Calculated properties

| Compound | Symmetry | Case | Method | Volume [Å³/atom] | observed |
|---|---|---|---|---|---|
| RhAl3 | Pm-3m | - | GGA-PBEsol | 14.3 | - |
| cubic perovskite SrCoO3 | Pm-3m | - | GGA-PBEsol | 10.8 | volume 11.23 Å³/atom (diffraction) |
| zinc-blende cadmium telluride | F4̄3m, no. 216 | - | bond-order (force field) | 34.1 | volume 34.01 Å³/atom (diffraction) |
| Ag-Cu-Sn compound AgCuSn₂ | P4mm, no. 99 | - | rev-vdW-DF2 | 20.5 | - |
| TaMo3 | P4/mmm | - | PET-MAD-S 1.6 (machine-learned potential) | 16.2 | - |
| ordered AlAs₀.₅Sb₀.₅ | R3m, no. 160 | - | GGA-PBEsol | 25.9 | - |
| ordered Ge₀.₃₇₅Si₀.₆₂₅ | Cm, no. 8 | -1.5% biaxial strain in the (100) plane | PET-OMat-S (machine-learned potential) | 22.0 | - |
| Ge₂Si | P3m1, no. 156 | - | GFN1-xTB (tight binding) | 23.5 | - |
| In3GaSe2S2 | P3m1 | - | PBE+D3(BJ) | 26.6 | - |
| strontium lanthanum copper oxide SrLaCuO₄ | Cmmm, no. 65 | -1.6% biaxial strain in the (001) plane | PET-OMAD-S (machine-learned potential) | 12.9 | - |
| β-tin-type indium(III) antimonide | - | -1% biaxial strain in the (001) plane | GGA-PBEsol | 26.4 | unstrained InSb (F-43m): volume 34.12 Å³/atom (diffraction) |
| calcium lead telluride CaPbTe₂ | P4/mmm, no. 123 | +2.4% biaxial strain in the (001) plane | TPSS | 35.5 | - |